First-principles data

formula & symmetry & case & functional & remark & result & experiment \\
\hline
Cd3SnSe2Te2 & P4mm, #99 & - & rev-vdW-DF2 & - & lattice constant a 4.225 Å; lattice constant c 11.93 Å; density 6.778 g/cm³; mean distance to the nearest neighbour 2.888 Å; shortest distance from Se to its first shell of neighbours 2.827 Å; longest distance from Se to its first shell of neighbours 2.988 Å & - \\
Cu2GePAs & P4mm, #99 & - & PET-OMat-S (machine-learned potential) & - & volume 18.0 Å³/atom & - \\
gallium(III) antimonide-I & - & biaxially strained by +1.5% in the (110) plane & PET-OMat-S+D3(BJ) (machine-learned potential) & without LO-TO splitting & highest zone-center phonon 218 cm-1 & GaSb (F-43m): highest zone-centre phonon 226 cm⁻¹ (by Raman scattering, on a bulk sample) \\
V2NbTaO10 & Pm, #6 & - & r²SCAN+D3(BJ)-ATM & - & computed band gap 2.05 eV & - \\
Al2SeS & - & sheet, strained +0.75% along both in-plane axes & PBE+D3 & - & computed smallest direct gap 2.661 eV & - \\
PbFCl-type zirconium oxide sulfide & - & +2% strain applied along the [110] axis & GW (G0W0 from PBE) & - & computed band gap 1.58 eV & - \\
4H-zinc(II) sulfide & P63mc, #186 & initially P63mc, polymorph 2 & MACE-MPA-0 (machine-learned potential) & - & energy relative to the P63mc (form 1) structure 2.30 meV/atom & - \\
Cu2AgNi & P21/m, #11 & biaxially strained by -2% in the (010) plane & PET-MAD-S 1.6 (machine-learned potential) & - & volume 12.5 Å³/atom & - \\